Calculated properties

MACE-MPA-0 (machine-learned potential) predicts that wurtzite AlN (P63mc) has a compression modulus of 176 GPa. Measurements on it find a bulk modulus of 208 GPa (wurtzite).

DFT (PBEsol) predicts that Nb$_2$Ta$_2$TiN$_5$ (C2/m, #12) has a smallest first-neighbour distance of titanium of 2.101 angstrom and a longest center-to-vertex distance in the Ti coordination polyhedron of 2.222 angstrom.

PBE+U gives K5Mn2FeO6 (I-42d) a heat of formation of -1.65 eV atom⁻¹.

rSCAN gives In2O3 (R-3c) (at 15 GPa) a calculated VBM–CBM gap of 2.23 eV. Experiment gives In2O3 (corundum (α), R-3c) at ambient pressure an optical gap of 3.7 eV.

DFT (PBE) gives AgAu (R-3m, #166) an electronic DOS in a window of about ±0.4 eV centered on the Fermi energy of 0.314 states/eV per atom.

r2SCAN meta-GGA gives Pd3Au2CuSn2 (Pmm2) an average volume per atom of 16.6 A^3/atom.

DFT (PBEsol) predicts that matlockite (PbFCl) (P4/nmm, #129) (at p = 4 GPa) has a calculated VBM–CBM gap of 3.33 eV. In experiments on PbFCl (P4/nmm) at ambient pressure, the band gap is 5.2 eV (single crystal, reflection spectroscopy).

DFT (PBE) gives Pb2ZrTiO6 (P4/mmm) a ρ$_{calc}$ of 7.977 g/cm^3, an avg. NN distance r$_{NN}$ of 2.173 angstrom, an a of 5.743 angstrom, a cell parameter along the c axis of 4.099 angstrom and an average Zr-site bond length (6 nearest neighbors) of 2.078 angstrom.

EAM (force field) gives Al$_2$Ni (P-3m1, #164) (remark: doubtful: it relaxed to a cell whose proportions differ from the given one's by over 8%) an average volume per atom of 14.8 A^3/atom.

DFT (PBEsol) predicts that Sn$_2$CaSrO$_6$ (Fm-3m, #225) has an a of 8.071 angstrom, a ρ$_{calc}$ of 5.827 g/cm^3, an avg. NN distance r$_{NN}$ of 2.185 angstrom, a smallest first-neighbour distance of tin of 2.018 angstrom and a longest center-to-vertex distance in the Sn coordination polyhedron of 2.018 angstrom.

MACE-MPA-0 (machine-learned potential) predicts that AgInCu$_2$Au$_2$ (I4mm, #107) has a lowest zone-centre optic mode frequency (negative when imaginary) of 43.52 1/cm.

DFT (PBE) predicts that TiHf$_2$CN$_2$ (P3m1, #156) has a ρ$_{calc}$ of 10.89 g/cm^3, an avg. NN distance r$_{NN}$ of 2.215 angstrom, an a of 3.187 angstrom, a cell parameter along the c axis of 7.714 angstrom and an average Ti-site bond length (6 nearest neighbors) of 2.219 angstrom.